First-principles data

DFT-r2SCAN gives the Ti-Rh-Al compound TiRhAl5 (space group P4/mmm) a net magnetic moment of 0.00 μB per atom.

r2SCAN+rVV10 gives the (001) surface of MgHg2Cd2Se5 (space group I-4m2) a surface energy of 0.25 J/m².

DFT-r2SCAN gives ZrAgSb2 (space group Pmmn) a density of 7.88 g/cm³, a cohesive energy of 3.78 eV/atom and a states at Fermi level of 0.494 per eV per atom.

DFT-HSE06 predicts that Sr2HfSe4 (strontium hafnium selenide) (space group Pbca) has a calculated least direct gap of 1.90 eV and a calculated band gap with spin-orbit coupling of 1.77 eV.

DFT-r2SCAN gives CaCo2Si2 (calcium cobalt silicide) (space group I4/mmm) a formation energy of -0.55 eV per atom.

DFT-r2SCAN gives the (11-20) surface of Lu-Hf-Os compound LuHf2Os6 (space group R-3m) a surface energy of 2.67 J/m².

DFT-r2SCAN predicts that a (110)-oriented N3O7Ti6 surface (space group Cm) (slab: large) has an adsorption energy of OH by r2SCAN of -1.13 eV.

r2SCAN+rVV10 gives In8AlAs9 (indium aluminum arsenide) (space group I-4m2) a volume of 27.4 Å³ per atom.

r2SCAN+rVV10 gives BaO (barium oxide) (space group P-6m2) a formation energy of -2.72 eV per atom. As measured, BaO (NaCl type, Fm-3m) has a formation enthalpy of -553.5 kJ/mol, or -2.868 eV/atom (298 K).

DFT-r2SCAN predicts that the (100) surface of Y-Ir-Zn compound Y2Ir2Zn (space group Immm) has an adsorption energy of whole CH4 in r2SCAN of -0.14 eV.

DFT-r2SCAN gives BiN7Si4 (space group F-43m) a net magnetic moment of 0.00 μB per atom.

DFT-r2SCAN predicts that BN (space group F-43m) has a formation energy of -1.30 eV per atom. Experiment gives it a formation enthalpy of -266.9 kJ/mol (powder, 298.15 K, fluorine bomb calorimetry).

DFT-HSE06 predicts that Mg8Hg3MoTe12 (magnesium mercury molybdenum telluride) (space group P1) has a calculated band gap of 1.27 eV.

DFT-r2SCAN gives YBi3O6 (yttrium bismuth oxide) (space group P21) a net magnetic moment of 0.00 μB per atom.

DFT-r2SCAN predicts that the (01-12) surface of Ti-V-Mo compound TiVMo (space group P3m1) has a surface energy of 2.52 J/m².

DFT-r2SCAN gives Cd3Ge3O12Sc2 garnet a shear modulus of 54 GPa and a Young's modulus of 144 GPa.

DFT-r2SCAN gives the (11-22) surface of Mn2Au2OS3 (space group P3m1) a surface energy of 0.58 J/m².

r2SCAN+U gives Ca8HNi15O39Si (space group Pm) a volume of 13.0 Å³ per atom.

r2SCANh gives Sr3Bi2Al2O3 (strontium bismuth aluminum oxide) (space group R32) a net magnetic moment of 0.00 μB per atom.

DFT-r2SCAN gives Cu4Zn2InO8 (copper zinc indium oxide) (space group I4/mmm) a formation energy of -1.04 eV per atom.

HSEsol predicts that AsCd3PSe2Sn (space group Pmm2) has a calculated band gap of 0.57 eV.

a Pourbaix diagram (r2SCAN, with tabulated energies of ions and oxides) predicts that OS4Zn5 (space group I-4) (pH: 7) has a driving force to decompose in water at pH 7 and 1.23 V of 3.19 eV per atom, a share of its atoms other than O and H that dissolve or leave as gas at pH 7 and 1.23 V of 100 % and a volume of the solids with oxygen that it turns into at pH 7 and 1.23 V, over its own of 0.0.

DFT-r2SCAN predicts that Sr8Ca7CuO16 (strontium calcium copper oxide) (space group P1) has a density of 4.35 g/cm³, an energy above competing phases of 97 meV/atom and a cohesive energy of 5.31 eV/atom.

r2SCAN+rVV10 gives ZnBeI4 (zinc beryllium iodide) (space group Pnma) a density of 4.69 g/cm³, an energy above competing phases of 28 meV/atom and a cohesive energy of 2.53 eV/atom.

DFT-r2SCAN predicts that HN5Zr4 (space group I4) has a bulk modulus of 212 GPa.

r2SCAN+rVV10 gives Ag8B7BeGdHg15Se32 (space group P-4) (remark: the magnetic order is undecided) a net magnetic moment of 0.11 μB per atom.

r2SCAN+rVV10 predicts that Ba24Th7TiS56 (space group Amm2) has a density of 4.58 g/cm³, an energy above competing phases of 23 meV/atom and a cohesive energy of 5.10 eV/atom.

r2SCAN+rVV10 predicts that Ca3GeSSe3 (space group Pmn21) has a calculated least direct gap of 1.16 eV.

r2SCAN+rVV10 predicts that the (010) surface of Na2Ni3Ge5 (sodium nickel germanide) (space group Ibam) (no spin) has a work function of 3.97 eV.

optB86b-vdW gives PbBi2O4 (lead bismuth oxide) (space group P1) a calculated band gap of 1.61 eV.

r2SCAN+rVV10 gives cubic ZnIn2S4 (space group Fd-3m) a density of 4.72 g/cm³, an energy above competing phases of -9 meV/atom and a cohesive energy of 3.59 eV/atom. Experiment gives ZnIn2S4 (Fd-3m) a density of 4.74 g/cm³ (spinel, prepared at 40 kbar and 670 K, quenched).

DFT-r2SCAN predicts that RbF (rubidium fluoride) (space group Pm-3m) has a calculated least direct gap of 7.26 eV. Measurements on RbF (Fm-3m) find a band gap of 10.0 eV (approximate value).